{"formula": "In6P4AsSb", "sg": "P3m1", "case": "pressurized to 1.5 GPa", "xc": "DFT-r2SCAN", "volume [Å³/atom]": 27.0}
{"formula": "AuAgO2", "sg": "R-3m", "xc": "SevenNet-l3i5 (machine-learned potential)", "volume [Å³/atom]": 15.5}
{"formula": "Ga4Al2As3P3", "sg": "P3m1", "xc": "PET-OMAD-S (machine-learned potential)", "volume [Å³/atom]": 21.5}
{"formula": "Hf4CoP", "sg": "P4/mcc", "case": "-0.75% [001] uniaxial strain", "xc": "DFT-r2SCAN", "volume [Å³/atom]": 17.6}
{"formula": "In3NAs2", "sg": "Imm2", "xc": "MACE-MPA-0 (machine-learned potential)", "volume [Å³/atom]": 24.1}
{"formula": "HfZrIr2Co2Tl2", "sg": "P-4m2", "xc": "DFT-PBEsol", "volume [Å³/atom]": 16.4}
{"formula": "Co5SnAs2", "sg": "Immm", "xc": "DFT-PBEsol", "volume [Å³/atom]": 12.8}
{"formula": "Ru2Hf2C3", "sg": "C2/m", "xc": "DFT-r2SCAN", "volume [Å³/atom]": 12.4}
{"formula": "Ba2TlPCl2", "sg": "P-6m2", "case": "(0001) in-plane biaxial strain of +4.5%", "xc": "DFT-r2SCAN", "volume [Å³/atom]": 37.1}
{"formula": "HfCuGa2", "sg": "Cmcm", "xc": "DFT-HSE06", "volume [Å³/atom]": 15.9}
{"formula": "Ag2O3 (disilver trioxide)", "sg": "Fdd2", "case": "(100) in-plane biaxial strain of +2%", "xc": "MACE-MPA-0 (machine-learned potential)", "volume [Å³/atom]": 13.7, "experimental value": "unstrained Ag2O3 (Fdd2): volume = 12.36 Å³/atom (diffraction)"}
{"formula": "BeZnSe2", "sg": "Cc", "xc": "DFT-PBEsol", "remark": "doubtful: it relaxed to a cell whose proportions differ from the given one's by over 8%", "volume [Å³/atom]": 19.5}
{"formula": "MnPd8", "sg": "I4/mmm", "case": "ferromagnetic (101) planes stacked antiferromagnetically", "xc": "DFT-PBEsol", "volume [Å³/atom]": 14.4}
{"formula": "Mg6OsS6O2", "sg": "I4/mmm", "xc": "DFT-r2SCAN", "volume [Å³/atom]": 16.8}
{"formula": "Cu4P3S4", "sg": "P-1", "xc": "DFT-r2SCAN", "volume [Å³/atom]": 18.2}
{"formula": "GaSb (gallium antimonide)", "case": "(001) in-plane biaxial strain of -2.4%", "xc": "DFT-r2SCAN", "volume [Å³/atom]": 28.0}
{"formula": "HfTiGe", "sg": "P-62m", "xc": "DFT-r2SCAN", "volume [Å³/atom]": 17.6}
{"formula": "Ag5HCl4", "sg": "I4/mmm", "xc": "DFT-r2SCAN", "volume [Å³/atom]": 19.5}
{"formula": "bismuthinite (bismuth(III) sulfide)", "sg": "Pnma", "case": "-1% [001] uniaxial strain", "xc": "rev-vdW-DF2", "volume [Å³/atom]": 24.9, "experimental value": "unstrained Bi2S3 (Pnma): volume = 25.11 Å³/atom (diffraction)"}
{"formula": "Zr4NiPd3Bi4", "sg": "Fmm2", "xc": "r2SCAN+rVV10", "volume [Å³/atom]": 23.7}
{"formula": "Te (tellurium)", "sg": "R-3", "xc": "DFT-HSE06", "volume [Å³/atom]": 38.2, "experimental value": "Te (P3121): volume = 33.99 Å³/atom (diffraction)"}
{"formula": "C2H10N2OSe3W", "sg": "P2_1/c", "xc": "rVV10", "volume [Å³/atom]": 12.4}
{"formula": "NbPd6Cu", "sg": "Amm2", "case": "(010) in-plane biaxial strain of +3%", "xc": "PET-OMAD-S (machine-learned potential)", "volume [Å³/atom]": 15.0}
{"formula": "Mo3WTe8", "sg": "Imm2", "case": "-2.4% [100] uniaxial strain", "xc": "DFT (LDA)", "volume [Å³/atom]": 24.1}
{"formula": "InHfZr2N4", "sg": "P2/m", "xc": "SevenNet-l3i5 (machine-learned potential)", "volume [Å³/atom]": 12.5}
{"formula": "Pt (platinum)", "xc": "PET-OMat-S (machine-learned potential)", "volume [Å³/atom]": 15.6, "experimental value": "volume = 15.09 Å³/atom (diffraction)"}
{"formula": "V2ReS6", "sg": "Cm", "xc": "vdW-DF-C09", "volume [Å³/atom]": 16.2}
{"formula": "Ba2Cu6In", "sg": "P-3m1", "xc": "DFT-r2SCAN", "volume [Å³/atom]": 20.4}
{"formula": "La2Sc4As2S", "sg": "Cm", "case": "(001) in-plane biaxial strain of -1.6%", "xc": "DFT-HSE06", "volume [Å³/atom]": 23.7}
{"formula": "Sc5Co4Sn", "sg": "P4/mmm", "xc": "HSE03", "remark": "doubtful: it relaxed to a cell whose proportions differ from the given one's by over 8%", "volume [Å³/atom]": 17.8}
{"formula": "RhMoO5", "sg": "Amm2", "case": "pressurized to 2 GPa", "xc": "PET-OMAD-S (machine-learned potential)", "volume [Å³/atom]": 12.7}
{"formula": "YLu5Ru4Ni2", "sg": "I4/mmm", "xc": "BEEF-vdW", "volume [Å³/atom]": 18.9}